First-principles data

r²SCAN gives a (110) film of MgTe (about 12 Å thick, with S for the outermost Te) an ionization potential of 4.4 eV.
GGA-PBEsol gives Mn$_{3}$Ge in Pm$\bar{3}$m an atomic volume of 12 A^3/atom.
PET-OMat-S (machine-learned potential) predicts that AlNiY (10$\bar{1}$0) in P$\bar{6}$2m (12.1 Å film) has a γ$_{surf}$ of 1.4 J m⁻².
GGA-PBEsol predicts that the neutral B vacancy (V$_{B}$) in HfB$_{2}$ in P$\bar{3}$m1 (54-atom cell) has a density of states within about 0.4 eV of the Fermi energy of 0.129 states/eV per atom.
PBE+D3(BJ) gives a sheet of PtSSe in P2$_{1}$/m (2 layers) a cleaving energy of 0.6 J m⁻².
revPBE gives Mo (1 1 0) (17.6 Å film) an electron work function of 4.4 eV. Experiment gives it a work function of 4.95 eV ((110) face).
r²SCAN predicts that the neutral In vacancy (V$_{In}$) in Cu$_{3}$InO$_{2}$ in R$\bar{3}$m (24-atom cell) has a density of states within about 0.4 eV of the Fermi energy of 0.167 states/eV per atom.
PET-OMat-S (machine-learned potential) gives a neutral H interstitial (H$_{i}$) in ordered PbS$_{0.5}$Se$_{0.5}$ in R$\bar{3}$m (under +1.5% of biaxial strain in the (0001) plane ({111} on the underlying cubic axes), 28-atom cell, from the pure elements) a formation enthalpy of 0.9 eV.
rVV10 predicts that a (10$\bar{1}$0) slab of cadmoselite (CdSe) (11.1 Å film) has an ionization potential of 5.6 eV. As measured, CdSe (wurtzite, P63mc) has an ionisation energy of 6.62 eV (photothreshold).
PBE+D3(BJ) gives a sheet of HfZrTi2Se8 in P2/m (1 layer) a formation energy per atom of -1.1 eV/atom.
GGA-PBEsol gives the neutral O vacancy (V$_{O}$) (4-fold site) in polar orthorhombic ZrO$_{2}$ (24-atom cell, O-rich) a formation enthalpy of 6.0 eV.
LDA predicts that a sheet of WSeS in P$\bar{3}$m1 (2 layers) has a calculated E$_{g}$ of 1.3 eV. Measurements on WSeS (P3m1) find an optical gap of 1.89 eV (film, 1 layer, 4 K, reflectance contrast and photoluminescence).
GGA-PBEsol gives Ru3TiAl2 in P-3m1 an intraband plasma frequency ω$_{p}$ (E ∥ c) of 4.163 eV, a direction-averaged ρλ of 10.91 10⁻¹⁶ Ω m², a ρ$_{0λ}$ within the basal plane of 10.66 10⁻¹⁶ Ω m², a ρ$_{0}$ × λ (∥ c) of 11.46 10⁻¹⁶ Ω m², a mixing energy relative to RuAl and RuTi in the Pm$\bar{3}$m structure of -46.82 meV atom⁻¹ and a Poisson's ratio ν$_{H}$ in the Hill approximation of 0.287.
rVV10 gives AlFeCo$_{2}$ (1 1 0) in P4/mmm (8.1 Å film) a total magnetic moment per atom of 1.2 μB/atom.
GGA-PBEsol gives ordered In$_{0.25}$Ga$_{0.5}$Sc$_{0.25}$N (11$\bar{2}$0) in P3m1 (6.7 Å film) a conduction band minimum below the vacuum level of 3.6 eV.
PBE+D3(BJ) predicts that CsO in Immm has a calculated E$_{g}$ of 1.8 eV.
HSE03 predicts that gamma-TeO$_{2}$ (0 1 0) in P2$_{1}$2$_{1}$2$_{1}$ (10.2 Å film) has an ionization potential of 6.5 eV.
PBE+D3+SOC predicts that a sheet of ordered GaTe$_{0.5}$Se$_{0.5}$ in P3m1 (2 layers) has a conduction band minimum below the vacuum level of 3.9 eV.
PBE+D3(BJ) predicts that In3Sb3SeTe5S3 in Cm has a formation energy per atom of -0.3 eV/atom.
mBJ gives a S-for-P substitution (S$_{P}$) in ZnSrPF in P4/nmm (1 in 8) a calculated maximum gap around the Fermi energy of 1.970 eV and a calculated HOMO-LUMO gap of 0.000 eV.
GGA-PBEsol predicts that Al4Zr2C5 in R-3m has a unit-cell parameter a of 3.331 angstrom and a cell parameter along the c axis of 40.83 angstrom.
SevenNet-l3i5 (machine-learned potential) predicts that the neutral Cu vacancy (V$_{Cu}$) (next to 4 Al and 4 Cu) in D03 AlCu$_{3}$ (32-atom cell, Al-rich) has a formation enthalpy of 0.3 eV.
PBE+D3(BJ) predicts that a sheet of Bi$_{2}$Sb$_{4}$Se$_{3}$Te$_{6}$ in C2/m (1 layer) has a hole conductivity effective mass (directional harmonic mean) of 0.468 m₀.
GGA-PBEsol gives MnP in Pnma an atomic volume of 11 A^3/atom. In the lab, it shows a volume of 12.34 Å³/atom (diffraction).
MACE-MPA-0 (machine-learned potential) gives ordered LiTa$_{0.5}$Nb$_{0.5}$O$_{3}$ in C2 an atomic volume of 13 A^3/atom.
GGA-PBEsol gives a neutral Li vacancy in LiCl in R-3m (under +1% of biaxial strain in the (111) plane, 32-atom cell) a mean outward relaxation of the nearest neighbours around the defect of 0.076 angstrom and a largest displacement of a host atom of 0.080 angstrom.
r2SCAN+rVV10 gives Sn4SeS7 in P3m1 a formation energy per atom of -0.6 eV/atom.
GGA-PBE predicts that NbTa$_{2}$CN$_{2}$ in Amm2 has a mean bond length at the Nb site for 3-fold coordination of 2.067 angstrom.
r²SCAN predicts that AgAuNi$_{2}$ in C2/m has a total magnetic moment per atom of 0.3 μB/atom.
GGA-PBEsol predicts that a neutral F interstitial (F$_{i}$) in cuprite Cu$_{2}$O (24-atom cell) (remark: doubtful: the moment doesn't fit the electron count, so bands are partly filled on this k-mesh) has a net μ$_{spin}$ per cell of 0.703 μ_B and a max. atomic spin moment m$_{s}$ of 0.081 μ_B.
GGA-PBEsol gives S substituting for Se in NiSe2 in Pa-3 (1 in 16) a density of states within about 0.4 eV of the Fermi energy of 0.595 states/eV per atom.
HSE06@PBE gives SnPbTe$_{2}$ (1 1 0) in P4/mmm (9.7 Å film) a calculated E$_{g}$ of 0.7 eV.